Bi2S2ICl [Pmn21] by MACE-MPA-0+D3(BJ) (machine-learned potential) → volume 28.5 Å³ per atom
8H-SiC [P63mc], -0.8% biaxial strain in the (0001) plane by GFN1-xTB (tight binding) → volume 11.1 Å³ per atom; vs measured: unstrained SiC (8-layer polytype, P63mc): volume 10.34 Å³/atom (diffraction)
calcium-ferrite-type Co$_2$CaO$_4$, +0.5% [100] uniaxial strain by PBEsol → volume 9.2 Å³ per atom
ordered Ge$_{0.25}$Si$_{0.75}$O$_2$ [Cmmm], under biaxial strain of +3% in the (001) plane by PET-MAD-S 1.6 (machine-learned potential) → volume 8.5 Å³ per atom